Computed values

crystal, symmetry, system, method, remark, result, experiment
CsKPtF6, F-43m, +3% uniaxial strain along [111], PET-MAD-S 1.6 (machine-learned potential), -, "strain energy 0.924 meV per atom; σ (uniaxial, tension positive) 0.444 GPa", -
anatase-type SnO2, I41/amd, -, AM05, -, calculated energy band gap 1.20 eV, "SnO2 (phase not stated): band gap 3.6 eV (bulk, approximate)"
ordered SrZr₀.₅Ti₀.₅O₃, "I4/m, tetragonal", -, DFT (PBE), -, total energy with respect to the Amm2 structure -19.02 meV per atom, -
TlIn₃PAs₃, "Amm2, orthorhombic", -, GFN1-xTB (tight binding), without LO-TO splitting, highest-frequency Γ mode without LO–TO splitting 313 cm-1, -
PtBiSb, "R3, rhombohedral", -1.5% biaxial strain in the (0001) plane, DFT-LDA, -, electronic density of states near the Fermi level (within about 0.4 eV) 0.285 states/eV per atom, -
TiSe2, -, sheet, WC, -, electron work function 5.42 eV, -
ordered Ba₀.₅Ca₀.₅HfO₃, "P4/mmm, tetragonal", -, DFT-LDA, doubtful: it includes the strain energy of another functional's geometry, formation enthalpy -3.78 eV/atom, -
DyBi2O4Br, P4/mmm, on the lattice of DyBi2O4Cl, DFT (PBE), -, magnetic moment per atom 0.63 μB/atom, -
Ca₂NH, "P3̄m1, trigonal", +4.5% shear strain between [11-20] and [1-100], PW91, without LO-TO splitting, highest-frequency Γ mode without LO–TO splitting 756 cm-1, -
filled skutterudite LaFe₄P₁₂, -, -, PET-OMat-S (machine-learned potential), -, cell volume per atom 14.1 Å³/atom, volume 14.13 Å³/atom (diffraction)
Cd₂Ga₂O₅, "P3̄m1, trigonal", at 6 GPa, rev-vdW-DF2, -, cell volume per atom 11.2 Å³/atom, -
ScCu₂InO₄, "C2/m, monoclinic", +3% uniaxial strain along [001], DFT (PBEsol), -, CBM effective mass 0.52 m_0, -
lithium formate monohydrate (LiCH₃O₃), -, -1% biaxial strain in the (001) plane, MACE-MPA-0+D3(BJ) (machine-learned potential), -, "strain energy 0.176 meV per atom; average in-plane normal stress (+ tensile, − compressive) -0.285 GPa", -
ordered In₀.₅Ga₀.₅AlO₃, "R3, rhombohedral", +1.5% uniaxial strain along [11-20], optB88-vdW, doubtful, hole eff. mass (directional harmonic avg.) 1.705 m_0, -
HfPtSe₄, "P2/m, monoclinic", -1% biaxial strain in the (100) plane, PBE+D3(BJ), -, a 5.946 Å; b-axis lattice constant 3.703 Å; cell length c 6.040 Å; volumetric mass density 8.615 g/cm³; mean distance to the closest neighbouring atom 2.572 Å; smallest first-neighbour distance of selenium 2.541 Å, -
RuCoSi2, P21, -2% biaxial strain in the (001) plane, DFT (PBEsol), -, magnetic moment per atom 0.00 μB/atom, -
Ba₂AlTaO₆, "P4/mmm, tetragonal", -, LAK, -, calculated energy band gap 1.43 eV, -
Ti₂InCN₂, "Cm, monoclinic", +2% uniaxial strain along [100], DFT (PBE), -, "strain energy 1.462 meV per atom; σ (uniaxial, tension positive) 2.181 GPa", -
ZrSSe, -, "sheet, +0.5% biaxial strain in its plane", GFN1-xTB (tight binding), -, strain energy 0.427 meV per atom; average in-plane stress (tensile positive) 0.319 N/m, -
NiSO₃, "Pnma, orthorhombic", -, PBE+U, -, magnetic moment per atom 0.00 μB/atom, -
ordered Sn₀.₅Si₀.₅O₂, "Cmmm, orthorhombic", -, r2SCAN meta-GGA, -, a 6.254 Å; b-axis lattice constant 6.426 Å; cell length c 2.950 Å; volumetric mass density 5.904 g/cm³; mean distance to the closest neighbouring atom 1.834 Å, -
TiSi2O6, C2, -, r2SCAN meta-GGA, -, smallest first-neighbour distance of titanium 1.807 Å; maximum distance from Ti to its first-shell neighbors 1.810 Å, -
L10 AuCu, P4/mmm, -1% biaxial strain in the (001) plane, PET-OMat-S (machine-learned potential), -, cell volume per atom 14.8 Å³/atom, unstrained AuCu (P4/mmm): volume 14.39 Å³/atom (diffraction)
Ag₃Sb, "P6̄m2, hexagonal", "+2% biaxial strain in the (0001) plane, other dimensions held", vdW-DF2, -, "strain energy 5.918 meV per atom; average in-plane normal stress (+ tensile, − compressive) 1.851 GPa", -